First-principles data

Within WC, trigonal Hf₂N₂S (space group P-3m1) (at a pressure of 12 GPa) is found to have a computed VBM–CBM gap of 0.80 eV.
Experimentally, TiNi2Sn (Heusler, Fm-3m) at ambient pressure has a band gap of 0 eV (a metal, no gap). Within LDA, TiNi2Sn (space group Fm-3m) (at 8 GPa) is found to have a computed VBM–CBM gap of 0.00 eV.
Measurements on BN (hexagonal, P63/mmc) at ambient pressure find a band gap of 5.95 eV (single crystal, direct). w-BN (space group P63mc) (at 5 GPa) was studied in HSE06@PBE, where its computed VBM–CBM gap equals 6.54 eV.
Within HSEsol, wolframite TaInO₄ is found to have a computed VBM–CBM gap of 5.19 eV.
Within PBEsol, tetragonal NbTi₃CN₃ (space group P4mm) is found to have a computed VBM–CBM gap of 0.00 eV.
Experimentally, BeSe (F-43m) has a band gap of 4.0 eV. B3 BeSe was studied in r2SCAN, where its computed VBM–CBM gap equals 3.13 eV.
rhombohedral CaCN₂ (space group R-3m) ((0001) in-plane biaxial strain of -0.8%) was studied in HSE06@PBE, where its computed VBM–CBM gap equals 4.87 eV.
Within HSE06, B2NP (space group P3m1) (at 4.5 GPa) is found to have a computed VBM–CBM gap of 1.15 eV.
As measured, unstrained Li (bcc, Im-3m) has a band gap of 0 eV (a metal, no gap). Within PBEsol, Li (space group Im-3m) (-0.8% biaxial strain in the (001) plane) is found to have a computed VBM–CBM gap of 0.00 eV.
As measured, unstrained C (diamond, Fd-3m) has a band gap of 5.45 eV. Within PBEsol, diamond (C) ((001) in-plane biaxial strain of +1.6%) is found to have a computed VBM–CBM gap of 3.46 eV.
rhombohedral VAlC₂ (space group R-3m) was studied in PBE, where its computed VBM–CBM gap equals 0.00 eV.
Within HSE06@PBE, trigonal Be₂CaP₂ (space group P-3m1) is found to have a computed VBM–CBM gap of 1.48 eV.
Within GLLB-SC, half-Heusler CoTiSb (space group F-43m) ((001) in-plane biaxial strain of -1.2%) is found to have a computed VBM–CBM gap of 1.41 eV.
When unstrained GaP0.5As0.5 (alloy, F-43m) is measured, the band gap is 2.0 eV (300 K). Within HSE06, CuAu-ordered GaP₀.₅As₀.₅ ((001) in-plane biaxial strain of -2%) is found to have a computed VBM–CBM gap of 1.67 eV.
smithsonite (ZnCO₃) (space group R-3c) was studied in PBEsol, where its computed VBM–CBM gap equals 3.61 eV.
Within GW (G0W0 from PBE), tetragonal ordered CaTe₀.₅Se₀.₅ (space group P4/mmm) is found to have a computed VBM–CBM gap of 2.97 eV.